Calculated properties

Task: estimate the PBE result for ZnSiO3 (space group C2/m).
Answer: calculated lowest direct bandgap 2.775 eV

Q: What does HSE06 give for GeSb2Se2Te2 (space group R3m)?
A: The calculated lowest direct bandgap is 0.181 eV.

Q: What does r2SCAN give for the (0001) facet of A-type Lu2O3 (11.4 Å film)?
A: The calculated lowest direct bandgap is 4.387 eV.
When bulk Lu2O3 (Ia-3) is measured, the band gap is 5.5 eV (optical edge).

Q: What does PBE give for a (110)-oriented film of SnZrS4 (about 8 Å thick ({100} on the underlying cubic axes), with Se for the outermost S)?
A: The calculated lowest direct bandgap is 0.717 eV.

Q: What does LDA give for the (0001) surface of K3P (space group P63/mmc) (9.7 Å film)?
A: The calculated lowest direct bandgap is 0.485 eV.

Task: estimate the PBEsol result for the (11-20) facet of AlTiN2 (space group P3m1) (6.3 Å film).
Answer: calculated lowest direct bandgap 0.440 eV

Q: What does PBE0@PBE give for the (010) surface of SiGe (space group Ama2) (11.1 Å film, hydrogen-capped)?
A: The calculated lowest direct bandgap is 2.382 eV.

Q: What does rSCAN give for the (110) facet of chalcopyrite SnMgAs2 (space group I-42d) (10.8 Å film)?
A: The calculated lowest direct bandgap is 1.197 eV.

Task: estimate the r2SCAN+D3(BJ)-ATM result for the (010) facet of ordered Mg0.6Cd0.4O (space group Immm) (4.4 Å film).
Answer: calculated lowest direct bandgap 2.255 eV

Q: What does LDA give for a sheet of BiSbSe3 (space group R3m) (2 layers)?
A: The calculated lowest direct bandgap is 0.408 eV.

Task: estimate the PBEsol result for the (010) facet of TiO2-II (5.5 Å film).
Answer: calculated lowest direct bandgap 2.842 eV
In the lab, bulk TiO2 (anatase, I41/amd) shows a smallest direct gap of 3.5 eV.

Q: What does HSE06@PBE give for the (001) facet of low cristobalite (SiO2) (21.1 Å film)?
A: The calculated lowest direct bandgap is 5.777 eV.
When bulk SiO2 (P42/mnm) is measured, the optical gap is 8.75 eV (single crystal, 290 K, optical absorption threshold).

Task: estimate the PBE result for rutile GeO2 (space group P42/mnm).
Answer: calculated lowest direct bandgap 1.201 eV
Measurements on it find a band gap of 4.68 eV (rutile, 10 K, optical absorption).

Task: estimate the HSE06@PBE result for the (11-20) facet of BiKS2 (space group R-3m) (6.2 Å film).
Answer: calculated lowest direct bandgap 1.440 eV
In experiments on bulk BiKS2 (alloy, Fm-3m), the band gap is 1.23 eV (diffuse reflectance).

Task: estimate the HSE06 result for the (110) facet of wakefieldite (VYO4) (10.1 Å film).
Answer: calculated lowest direct bandgap 4.279 eV
Measurements on bulk VYO4 (I41/amd) find a band gap of 3.8 eV.

Task: estimate the HSE06@PBE result for HgMgSeTe (space group R3m).
Answer: calculated lowest direct bandgap 0.954 eV

Q: What does HSE06 give for the (010) facet of Ge5SSeTe3 (space group Cm) (8.2 Å film)?
A: The calculated lowest direct bandgap is 1.377 eV.

Q: What does WC give for a (100)-oriented film of ZnMg5O6 (about 13 Å thick)?
A: The calculated lowest direct bandgap is 3.584 eV.

Task: estimate the HSE06+D3(BJ) result for the (11-20) facet of In3PAs2 (space group P3m1) (8.6 Å film).
Answer: calculated lowest direct bandgap 1.562 eV
When bulk In3PAs2 (alloy, F-43m) is measured, the band gap is 0.7 eV (0 K, transmission edge and photoluminescence).

Task: estimate the HSE06@PBE result for portlandite (CaH2O2).
Answer: calculated lowest direct bandgap 6.122 eV

Task: estimate the PBEsol result for the (100) facet of TiWO4 (space group Imm2) (4.0 Å film).
Answer: calculated lowest direct bandgap 0.536 eV

Q: What does HSE06@PBE give for 2H epsilon-GaSe?
A: The calculated lowest direct bandgap is 1.522 eV.
In experiments on it, the smallest direct gap is 2.02 eV (2H epsilon layered hexagonal, 300 K, optical absorption).

Task: estimate the PBE result for the (001) facet of θ-Al2O3 (space group C2/m) (16.4 Å film).
Answer: calculated lowest direct bandgap 2.897 eV
As measured, bulk Al2O3 (hR10, R-3c) has a band gap of 8.7 eV (ceramic, >99% purity).

Q: What does HSE06@PBE give for the (11-20) facet of AlLaH6 (space group R-3m) (6.4 Å film)?
A: The calculated lowest direct bandgap is 3.882 eV.